| compound | space group | system | functional | remark | result | measured |
|---|---|---|---|---|---|---|
| Ni-Pt compound Ni₅Pt₇ | P4/mmm, No. 123 | (113) surface | DFT-r2SCAN | - | surface formation energy 1.73 J/m^2 | - |
| YScVFe3 | P63mc | - | DFT-r2SCAN | - | volumetric mass density 5.92 g cm⁻³; formation energy with respect to competing phases 103 meV per atom; cohesive energy Ec 4.48 eV/atom; density of states at the Fermi energy 0.76 per eV per atom | - |
| Co5Al2Te3 | P63/mmc | - | r²SCAN+rVV10 | - | cell volume per atom 15.7 Å³ per atom | - |
| D022-TiGa₃ | - | spin-unpolarized | DFT-r2SCAN | - | volumetric mass density 6.91 g cm⁻³; cohesive energy Ec 3.70 eV/atom; density of states at the Fermi energy 0.328 per eV per atom | - |
| Hf₂Fe₂BeSiH₂ | C2/m, No. 12 | double counting: fixed, bands: r2scan, kelvin: 600 | r²SCAN+DMFT at 600 K with a fixed double counting | - | magnetic-ion share of the DMFT DOS at the gap edge where that share is smaller (0 if gapless or if a wide band sets the gap) 0.00 % | - |
| lanthanum cobalt germanide LaCoGe | I4₁md, No. 109 | - | DFT-r2SCAN | - | maximum on-site magnetic moment 1.58 Bohr magnetons; magnetization 0.00 T; modulus of the electron spin polarization P(EF) 0.00 %; magnetic energy difference ΔE = E_other − EFM (lowest-energy other order) -57 meV per magnetic atom | - |
| Fe12ThO20 | F23 | - | DFT-r2SCAN | - | compression modulus 61 GPa | - |
| zirconium molybdenum nitride Zr₃MoN₆ | Pna2₁, No. 33 | - | DFT-r2SCAN | - | heat of formation -1.29 eV/atom | - |
| Sn2C | P-3m1 | - | DFT-r2SCAN | - | heat of formation 0.05 eV/atom | - |
| SrGa2GeN4 | Pca21 | - | DFT-r2SCAN | - | theoretical smallest direct band-gap energy Eg,dir 1.74 eV | - |
| Ni₃Si₄O₁₂ | P-1, No. 2 | - | r²SCAN+U+rVV10 | - | magnetic moment per atom 0.00 μB per atom | - |
| chromium vanadium oxide Cr₂VO₅ | P2₁/c, No. 14 | - | r²SCAN+U | - | heat of formation -2.39 eV/atom | - |
| SrCoSb₂S₅ | P4/mbm, No. 127 | - | DFT-r2SCAN | the magnetic order is undecided | magnetic moment per atom 0.12 μB per atom | - |
| yttrium osmium oxide YOsO₄ | P2₁/c, No. 14 | - | r²SCAN linear response | - | magnon bandwidth from linear-response theory 163 meV; paramagnetic Curie temperature θp from linear-response theory -755 K; spin-wave speed c from linear-response exchange parameters 65.2 km s⁻¹; T_N^MFA (linear response) 709 K | - |
| manganese tin oxide MnSnO₄ | I4₁md, No. 109 | - | DFT-r2SCAN | - | heat of formation -1.87 eV/atom | - |
| low clinoenstatite MgSiO₃ | - | (010) surface | r²SCAN+rVV10 | - | surface formation energy 1.38 J/m^2 | - |
| β-GeTe | - | - | r²SCAN+rVV10 | - | modulus of rigidity 48 GPa; Young's modulus 111 GPa | GeTe (R3m): shear modulus 20 GPa (resonant ultrasound spectroscopy at room temperature), Young's modulus 50.9 GPa (resonant ultrasound spectroscopy at room temperature) |
| manganese fluoride MnF₃ | I4₁/a, No. 88 | start: HSE06 | spin-polarised G0W0@HSE06 (with PBEsol+U's spin-orbit coupling added) | - | fundamental gap from one-shot GW on top of HSE06 including spin–orbit effects 4.53 eV; exchange splitting of the conduction band minimum from G0W0 on top of HSE06 including spin-orbit coupling 2.56 eV; energy of the lowest unoccupied d state above the CBM (G0W0 on HSE06, with SOC) 0.00 eV | - |
| SrInO₂(NO₂) | Pmmn, No. 59 | - | DFT-r2SCAN | - | cell volume per atom 13.0 Å³ per atom | - |
| hafnium oxide HfO₂ | P2₁/m, No. 11 | spin-unpolarized | DFT-r2SCAN | - | volumetric mass density 10.06 g cm⁻³; cohesive energy Ec 7.79 eV/atom | HfO2 (phase not stated): cohesive energy 7.815 eV per atom (heats of formation); HfO2 (tetragonal, P42/nmc): density 10 g/cm³ |
| sodium strontium nickel oxide NaSr₅Ni₅O₁₅ | C2, No. 5 | - | r²SCAN+U | - | cell volume per atom 12.2 Å³ per atom | - |
| rubidium thallium gallium sulfide Rb₂TlGaS₄ | I-42m, No. 121 | - | DFT-HSE06 | - | theoretical smallest direct band-gap energy Eg,dir 2.74 eV; theoretical band gap including spin-orbit coupling 2.72 eV | - |
| YMn₂CmO₃Se₂ | C222, No. 21 | - | DFT-HSE06 | - | theoretical E_gap 2.97 eV | - |
| Ca-In compound CaIn | Pm-3m, No. 221 | - | DFT-r2SCAN | - | heat of formation -0.58 eV/atom | - |
| W-Mn-Al compound WMn₆Al | Pmmm, No. 47 | - | DFT-r2SCAN | - | cell volume per atom 14.5 Å³ per atom | - |
| manganese iridium germanide Mn₃Ir₄Ge | R-3m, No. 166 | (10-11) surface | DFT-r2SCAN | - | surface formation energy 1.67 J/m^2 | - |
| palladium silicide Pd₈Si | C2/m, No. 12 | - | DFT-r2SCAN | - | cell volume per atom 14.8 Å³ per atom | - |
| radium thorium oxide Ra₂ThO₄ | Pbca, No. 61 | - | DFT-HSE06 | - | heat of formation -3.07 eV/atom | - |
| Cu-Be compound Cu₃Be | Fm-3m, No. 225 | - | DFT-r2SCAN | - | cell volume per atom 10.7 Å³ per atom | - |
| α-SeO₂ | - | spin-unpolarized | r²SCAN+rVV10 | - | heat of formation -0.75 eV/atom | SeO2 (P42/mbc): formation enthalpy -236.1 kJ/mol (298 K) |
| yttrium titanium nitride YTi₃N₅ | P-1, No. 2 | - | DFT-r2SCAN | - | magnetic moment per atom 0.00 μB per atom | - |
| Ag₂CoGe₂Te₅ | Cm, No. 8 | - | DFT-r2SCAN | - | heat of formation -0.09 eV/atom | - |